Calculated properties

## Cu2As2O7 in C2/m
PBEsol results
density: 4.716 g/cc
average nearest-neighbour interatomic distance: 1.742 Å
lattice constant a: 7.239 Å
lattice constant b: 8.250 Å
c lattice constant: 4.931 Å
conventional unit cell angle β: 111.6 °
experimental value: Cu2As2O7 (monoclinic): density = 4.67 g/cm³

## KCd4P3 in R-3m
PBEsol results
atomic volume: 23.7 A^3/atom
experimental value: volume = 24.20 Å³/atom (200 K, diffraction)

## wurtzite GaAs in P63mc
SCAN results
second-order elastic constant C33: 167.7 GPa
second-order elastic constant C44: 38.23 GPa

## NaHgCl2 in P4/mmm
LAK results
N(E) within ~0.2 eV of EF: 0.262 states/eV per atom
average Fermi velocity: 6.367 10⁵ m/s

## SnHf3Se8 in P-3m1, -0.8% biaxial strain in the (0001) plane
PBE+D3(BJ) results
lattice constant a: 7.475 Å
c lattice constant: 6.099 Å
density: 7.235 g/cc
average nearest-neighbour interatomic distance: 2.675 Å
shortest Se–neighbor distance in the first coordination shell: 2.668 Å
largest Se–ligand distance in the first coordination shell: 2.726 Å

## wurtzite LiI
PBE results
density: 3.325 g/cc
average nearest-neighbour interatomic distance: 2.788 Å
lattice constant a: 4.566 Å
c lattice constant: 7.403 Å
mean distance d_avg of the 4 nearest atoms from the Li site: 2.790 Å
experimental value: LiI (Fm-3m): density = 4.08 g/cm³ (theoretical density); LiI (P63mc): a = 4.514, c = 7.311 Å (film, X-ray diffraction)

## HgPdP4 in Pc
PET-MAD-S 1.6 (machine-learned potential) results
minimum optical phonon frequency ω_min at the Γ point (imaginary modes negative): 43.57 cm-1

## Pd2BaP2 in P4/mmm
LDA results
remark: doubtful
N(E) within ~0.2 eV of EF: 0.335 states/eV per atom